DFT results

We ran r²SCAN on cubic titanium carbide (-1% [111] uniaxial strain) and found that its V/N is 10.1 A^3/atom. As measured, unstrained TiC (Fm-3m) has a volume of 10.13 Å³/atom (diffraction).